Calculated properties

LDA gives Nowotny–Juza lithium zinc nitride a volume of 9 Å3/atom. Experiment gives it a volume of 9.67 Å³/atom (diffraction).
PET-OMat-S+D3(BJ) (machine-learned potential) predicts that BiSbSe3 [Pnma] (-3% uniaxial strain along [010]) has a volume of 27 Å3/atom.
PBEsol gives Cd4SSeTe2 [P-42m, #111] a volume of 30 Å3/atom.
PBE+U gives Ca4Ni6WO16 [Fmm2] a volume of 17 Å3/atom.
PBE predicts that zinc-blende ZnS [F-43m, #216] has a volume of 20 Å3/atom. In the lab, it shows a volume of 19.78 Å³/atom (diffraction).
PBEsol predicts that WSn2 [P6222, #180] has a volume of 19 Å3/atom.
PBEsol predicts that SrAg4AsSb [R3m] (-0.8% uniaxial strain along [0001]) has a volume of 21 Å3/atom.
r2SCAN+rVV10 predicts that In5P3Sb2 [Cm] (+1.2% biaxial strain in the (001) plane) has a volume of 29 Å3/atom.
PBEsol gives B27 titanium monosilicide (+1.2% biaxial strain parallel to (001)) a volume of 15 Å3/atom.
PBEsol gives BaMnSb2 [I4/mmm, #139] (-1.5% uniaxial deformation along [110]) a volume of 29 Å3/atom. Experimentally, unstrained BaMnSb2 (I4/mmm) has a volume of 31.22 Å³/atom (diffraction).
PBEsol predicts that cubic lead zirconium oxide [Pm-3m, #221] has a volume of 14 Å3/atom. As measured, PbZrO3 (Pbam) has a volume of 14.25 Å³/atom (300 K, diffraction).
PBE gives Ba3TaTi2O9 [P4/mmm, #123] (-4.5% uniaxial deformation along [100]) a volume of 13 Å3/atom.
PBEsol predicts that ZrMoN2 [P-3m1, #164] (+2% uniaxial deformation along [1-100]) has a volume of 11 Å3/atom.
PBE gives lanthanum copper oxyselenide (LaCuOSe) [P4/nmm, #129] a volume of 18 Å3/atom. Measurements on it find a volume of 18.19 Å³/atom (diffraction).
PBE predicts that palladium(IV) oxide (PdO2) [I41/amd, #141] (-1.5% uniaxial deformation along [001]) has a volume of 13 Å3/atom.
PBE gives rubidium chloride (RbCl) [Pm-3m, #221] a volume of 32 Å3/atom. Experimentally, RbCl (Fm-3m) has a volume of 35.60 Å³/atom (diffraction).
PBE+U predicts that BaCaMnF6 [Aea2, #41] has a volume of 16 Å3/atom.
PET-MAD-S 1.6 (machine-learned potential) gives NbVO5 [Cm, #8] a volume of 13 Å3/atom.
SevenNet-l3i5 (machine-learned potential) gives InAlS3 [P63/mmc, #194] a volume of 21 Å3/atom.
WC predicts that CoNiAu2Sn4 [C2/m, #12] (-4.5% biaxial strain parallel to (001)) has a volume of 19 Å3/atom.
PET-MAD-S 1.6 (machine-learned potential) predicts that GaAl2BAs4 [Cm] (at 2 GPa) has a volume of 20 Å3/atom.
PBE gives MnS [P4/nmm] (at 2 GPa) a volume of 17 Å3/atom. When MnS (F-43m) at ambient pressure is measured, the volume is 21.95 Å³/atom (diffraction).
MACE-MPA-0+D3(BJ) (machine-learned potential) predicts that NaLiTa2O6 [Cmmm] has a volume of 12 Å3/atom.
MACE-MPA-0 (machine-learned potential) predicts that TiSnSi2O8 [P3, #143] (P3 ordering, 88% unlike pairs) has a volume of 20 Å3/atom.